Mn$_{3}$Li$_{4}$H$_{2}$S$_{6}$ (C2)
functional: r²SCAN
cell volume per atom: 18 A^3/atom

B$_{7}$O$_{9}$F$_{3}$ (P1)
functional: r2SCAN+rVV10
net magnetization: 0.0 μ_B/atom

cotunnite-type UO$_{2}$
functional: r²SCAN
maximum on-site magnetic moment: 1.63 μB
saturation magnetic polarisation J$_{s}$: 0.60 T
magnitude of the spin polarisation of the Fermi-level density of states: 100 %
FM stabilisation energy against the most favourable competing order: 14 meV per magnetic atom
measured: UO2 (fluorite, Fm-3m): ordered moment 1.74 μB (for U)

HgCuCsS$_{2}$ (Cmme)
functional: r2SCAN+rVV10
calculated density: 5.75 g/cm³
E$_{hull}$ (compound itself excluded from the hull): 47 meV atom⁻¹
atomisation energy per atom: 3.01 eV atom⁻¹

Ir$_{2}$SbAsTe$_{2}$ (Pc)
functional: r²SCAN
cell volume per atom: 21 A^3/atom

LaPd3Si2 (Imma)
functional: r²SCAN
maximum on-site magnetic moment: 0.10 μB
saturation magnetic polarisation J$_{s}$: 0.03 T
magnitude of the spin polarisation of the Fermi-level density of states: 1 %
FM stabilisation energy against the most favourable competing order: 10 meV per magnetic atom

MnCu$_{4}$Se$_{4}$ (P$\bar{4}$3m)
functional: r²SCAN
maximum on-site magnetic moment: 3.77 μB
saturation magnetic polarisation J$_{s}$: 0.00 T
magnitude of the spin polarisation of the Fermi-level density of states: 0.0 %
FM stabilisation energy against the most favourable competing order: -9 meV per magnetic atom

PtCa$_{2}$ (Pa$\bar{3}$)
functional: GGA-PBE
net magnetization: 0.0 μ_B/atom

LaEuO2I2 (Pmma)
functional: r²SCAN
maximum on-site magnetic moment: 6.04 μB
magnitude of the spin polarisation of the Fermi-level density of states: 87 %

NbMn$_{2}$NiO$_{6}$ (P1)
functional: r²SCAN
E$_{f}$: -2.1 eV atom⁻¹

orthorhombic VGdO$_{3}$
functional: r²SCAN
calculated density: 7.40 g/cm³
E$_{hull}$ (compound itself excluded from the hull): -65 meV atom⁻¹
atomisation energy per atom: 6.69 eV atom⁻¹
measured: density 7.41 g/cm³ (perovskite, from unit-cell volume)

LuCd2NbO6 (R-3)
functional: HSE06
computed minimum direct band gap: 4.40 eV
calculated density: 7.41 g/cm³

InCuF$_{6}$ (P4$_{2}$nm)
functional: a learned potential, on a structure that the potential relaxed and DFT didn't
MLIP-relaxed volume (no DFT relaxation): 12.84 A^3/atom
MLIP formation energy (MLIP-relaxed structure, no DFT relaxation): -2.029 eV atom⁻¹
ΔE$_{MLIP}$ vs. competing phases (MLIP-relaxed, not DFT-relaxed): 29 meV atom⁻¹

HfMgF$_{6}$ (P4$_{2}$/m)
functional: r²SCAN
net magnetization: 0.0 μ_B/atom

cubic MnKF$_{3}$
functional: r²SCAN
cell volume per atom: 15 A^3/atom
measured: volume 14.65 Å³/atom (293 K, diffraction)

TaCs3Te4 (I-43m)
functional: GGA-PBE
calculated density: 4.46 g/cm³
E$_{hull}$ (compound itself excluded from the hull): -54 meV atom⁻¹
atomisation energy per atom: 3.32 eV atom⁻¹

Co2HfSi (Fm-3m)
functional: r2SCAN+rVV10
cell volume per atom: 13 A^3/atom

IrPb2 (I4/mmm)
functional: GGA-PBE
calculated density: 13.42 g/cm³
atomisation energy per atom: 4.17 eV atom⁻¹
electronic DOS g(E$_{F}$): 0.75 per eV per atom

Ag2CrO4 (Pnma), start: r²SCAN
functional: G₀W₀@r2SCAN
minimum direct G0W0 band gap (r2SCAN starting point): 2.35 eV
difference between the direct and fundamental band gaps (G0W0 from r2SCAN): 0.07 eV

MgMn2As2 (P-4m2)
functional: r²SCAN
calculated density: 4.35 g/cm³
atomisation energy per atom: 3.34 eV atom⁻¹

tetragonal YLiO$_{2}$
functional: HSE06
computed minimum direct band gap: 6.08 eV

SmRu2Si2 (I4/mmm)
functional: r²SCAN
E$_{f}$: -1.0 eV atom⁻¹

BaCdGeS4 (I-4)
functional: r²SCAN
computed bandgap: 2.5 eV
measured: BaCdGeS4 (orthorhombic, Fdd2): band gap 2.58 eV

Ba2CuCrO6 (P2)
functional: r2SCAN+U
net magnetization: 0.0 μ_B/atom

CrAgF$_{5}$ (C2/c)
functional: r²SCAN
computed minimum direct band gap: 0.23 eV

Bi$_{2}$KO$_{3}$I (P6mm)
functional: r2SCAN+rVV10
E$_{f}$: -1.3 eV atom⁻¹

Lu$_{2}$CaO$_{4}$ (Fd$\bar{3}$m)
functional: DD-r2SCANH with spin-orbit coupling
difference between the lowest direct and fundamental band gaps (E$_{dir}$ − E$_{g}$) in DD-r2SCANH: 0.07 eV

Bi5MnCe3 (P6_3/mcm)
functional: GGA-PBE
net magnetization: 0.7 μ_B/atom

Tm2O2S (P-3m1)
functional: GGA-PBE
remark: 4f moments left out
net magnetization: 0.0 μ_B/atom

FeMn$_{2}$O$_{6}$ (P3)
functional: r2SCAN+U
calculated density: 5.18 g/cm³
E$_{hull}$ (compound itself excluded from the hull): 95 meV atom⁻¹

Cu$_{4}$RbSeS$_{3}$ (P$\bar{6}$m2)
functional: r²SCAN
net magnetization: 0.0 μ_B/atom

Ga$_{2}$Sr$_{3}$P$_{4}$ (Pnnm)
functional: r²SCAN
optical dielectric constant calculated with r2SCAN: 8.47